DFT results

Within SCAN+rVV10, Tl2CdZnF6 (space group P4/mmm) (at 2 GPa) is found to have a volume of 15.0 Å³ per atom.

Ti2Os3P2 (space group R3m) was studied in PBEsol, where its volume equals 14.3 Å³ per atom.

Within PBEsol, Ru2AlSi (space group Fm-3m) is found to have a volume of 12.6 Å³ per atom.

Ga2B3As3Sb2 (space group Imm2) was studied in PET-MAD-S 1.6 (machine-learned potential), where its volume equals 18.8 Å³ per atom.

ScTiPt4Al2 (space group P4/mmm) was studied in r2SCAN, where its volume equals 15.6 Å³ per atom.

Mo (-0.8% biaxial strain in the (111) plane) was studied in PBEsol, where its volume equals 15.2 Å³ per atom. Experiment gives unstrained Mo (Im-3m) a volume of 15.59 Å³/atom (diffraction).

Within r2SCAN, Sc2ZnGeN4 (space group I-4) (+1.6% biaxial strain in the (110) plane) is found to have a volume of 13.1 Å³ per atom.

AgPbAlTe3 (space group Cm) was studied in PBEsol+U, where its volume equals 33.2 Å³ per atom.

Within PET-OMat-S (machine-learned potential), MgSO4 (space group I-4) (+1% uniaxial strain along [001]) is found to have a volume of 17.9 Å³ per atom. In the lab, unstrained MgSO4 (Pnma) shows a volume of 11.35 Å³/atom (diffraction).

CdHg3TeSSe2 (space group Amm2) was studied in Stillinger-Weber (force field), where its volume equals 28.6 Å³ per atom.

ordered Mg0.5Zn0.5Se (space group P3m1) was studied in PET-OMAD-S (machine-learned potential), where its volume equals 24.2 Å³ per atom.

Within WC, TlTeS (space group P1) (+2.25% biaxial strain in the (001) plane) is found to have a volume of 29.0 Å³ per atom.